Calculated properties

PBE predicts that a platinum atom occupying a gold lattice site in AuIrMo6 (Pm-3, no. 200) (site fraction 1/4) has a unit-cell parameter a of 5.017 Å, an average distance from the dopant site to its 12 nearest neighbors of 2.799 Å and a change in average atomic volume of -0.441 %.
PBEsol gives the (001) surface of diamond cubic Si (Fd-3m) (21.8 Å film, hydrogen-capped) an IP of 4.76 eV.
PET-OMat-S (machine-learned potential) predicts that a neutral missing arsenic atom in ordered AlP0.5As0.5 (P3m1, no. 156) (36-atom supercell, referenced to the pure elements) has a formation energy E_f of 3.50 eV.
PW91 gives Ge substituting for As in In2GaP2As (P3m1) (1 in 4) (remark: doubtful: it includes the strain energy of another functional's geometry) a substitution energy E_sub of 1.20 eV.
PBE predicts that Mo3ReS8 (Pm) (remark: doubtful) has a density of states within about 0.4 eV of the Fermi energy of 0.344 states/eV per atom.
HSE06 gives a sheet of WMoSe2Te2 (Pm) (1 layer) an E_vac − E_CBM of 3.45 eV.
PBE predicts that a neutral missing palladium atom in CdI2-type palladium ditelluride (supercell of 27 atoms, under tellurium-rich conditions) (remark: doubtful: it includes the strain energy of another functional's geometry) has a formation energy E_f of 0.67 eV.
GLLB-SC predicts that Ge3SeS5 (C2) (remark: doubtful) has a directionally averaged hole effective mass (harmonic mean) of 2.586 m_0.
r2SCAN gives PdPtSi (1 0 0) (C2/m, no. 12) (13.1 Å thick layer) a WF of 4.76 eV.
revPBE+D3(BJ) gives B2 argentous fluoride (remark: doubtful) a density of states within about 0.4 eV of the Fermi energy of 0.115 states/eV per atom.
PBE0@PBE predicts that the (100) surface of CaSrO4 (I422) (7.3 Å film) has a calculated bandgap energy of 4.65 eV.
PBE predicts that ordered Na0.75Li0.25Br0.75Cl0.25 (R3m, no. 160) has a Hill shear modulus of 3.45 GPa, a VRH-averaged elastic modulus E of 9.65 GPa, a highest Γ-point phonon frequency of the simulation cell of 284.8 cm⁻¹, a mixing energy relative to Na3LiBr4 and Na3LiCl4 in the P-43m structure of 1.949 meV per atom, a Poisson's ratio from the Hill-averaged bulk and shear moduli of 0.398 and a longitudinal sound speed in the polycrystalline material of 2.986 km/s.
r2SCAN predicts that an isolated sheet of zirconium disulphide (P-3m1, no. 164) (number of layers: 3) has an IP of 6.70 eV. As measured, ZrS2 (P-3m1) has an ionisation energy of 6.9 eV (single crystal, (001) face, photoemission threshold).
LDA gives Cu3Au-type Cu3Pd (1 1 1) (8.6 Å thick layer) a density of states within about 0.2 eV of the Fermi energy of 0.312 states/eV per atom.
MACE-MPA-0 (machine-learned potential) predicts that the (001) surface of K4NaCl5 (I4/m) (12.3 Å film) has a specific surface energy of 0.13 J/m^2.
r2SCAN predicts that Mg2PdPt (0 1 0) (C2/m, no. 12) (4.5 Å thick layer) has a calculated bandgap energy of 0.00 eV.
RPBE predicts that a bismuth atom occupying a tellurium lattice site in wurtzite beryllium telluride (12.5% Bi doping) has a calculated width of the largest electronic gap close to EF of 2.101 eV and a calculated energy gap between occupied and unoccupied states of 0.000 eV. Measurements on undoped BeTe (F-43m) find a band gap of 2.8 eV.
PBE predicts that V substituting for Zr in Ba2HfZrO6 (Fm-3m) (25% V) has a total magnetization of the cell of 0.998 μ_B.
PBE+D3(BJ) predicts that an isolated sheet of Ga6S2SeTe3 (remark: doubtful: it includes the strain energy of another functional's geometry) has a mixing energy relative to isostructural Ga2TeSe and Ga2TeS sheets of -1.776 meV per atom.
r2SCAN gives a neutral carbon interstitial in CGe3Si4 (P-43m, no. 215) (32-atom supercell, referenced to the pure elements) (remark: doubtful: it includes the strain energy of another functional's geometry) a formation energy E_f of 1.97 eV.
EAM (force field) predicts that AlCoFeNi (P4mm, no. 99) has an elastic stiffness constant C44 of 88.57 GPa and a Poisson's ratio from the Hill-averaged bulk and shear moduli of 0.317.
PBEsol predicts that CdF4Sr (P4/mmm, no. 123) has a ⟨ε∞⟩ of 2.552, an orientationally averaged refractive index in the long-wavelength limit of 1.598 and a birefringence Δn (ne − no) of -0.006.
r²SCAN+D3(BJ) predicts that ordered In0.5Ga0.5S (P63mc, no. 186) has a unit-cell parameter a of 3.713 Å, a unit cell dimension c of 16.01 Å, a mass density of 4.319 g/cc, a mean distance to the closest neighbouring atom of 2.428 Å and an average interlayer spacing of 8.006 Å.
r2SCAN gives a magnesium atom occupying an aluminum lattice site (site 7 of 7) in Al7As5P2 (R3m, no. 160) (site fraction 1/28) (remark: doubtful: the moment doesn't fit the electron count, so bands are partly filled on this k-mesh) a total magnetization of the cell of 0.556 μ_B and a largest local magnetic moment (spin contribution) of 0.071 μ_B.
PBEsol predicts that CuTh2 (1 0 1) (I4/mcm, no. 140) (4.4 Å thick layer) has a calculated bandgap energy of 0.00 eV. In experiments on bulk CuTh2 (I4/mcm), the band gap is 0 eV (a metal, no gap).
PBEsol predicts that Ta substituting for Nb in Ti2NbN3 (I4/mmm) (1 in 5) has a substitution energy E_sub of 0.04 eV.
PBE+D3(BJ) predicts that an isolated sheet of HfSTe (P3m1, no. 156) (thickness 1 layer) has a WF of 4.69 eV.
LDA gives a (100) surface slab of ruthenium monophosphide (~8 Å thick, outermost P replaced by As) a calculated bandgap energy of 0.00 eV.
PBEsol predicts that an arsenic atom occupying a sulfur lattice site in beta-mercury(II) sulfide (site fraction 1/16) has a unit-cell parameter a of 5.893 Å, an average distance from the dopant site to its 4 nearest neighbors of 2.539 Å and a change in average atomic volume of 0.460 %.
HSE06@PBE gives a (110) film of PbSe (about 13 Å thick) an IP of 5.05 eV.
vdW-DF2 gives a sheet of ScSnSbTe4 (R3m) (1 layer) (remark: doubtful: it includes the strain energy of another functional's geometry) a ΔEf of -0.44 eV per atom.
PBE+D3 predicts that the (11-20) surface of InGa2SbAs2 (P3m1) (4.3 Å film) has an E_vac − E_CBM of 3.77 eV.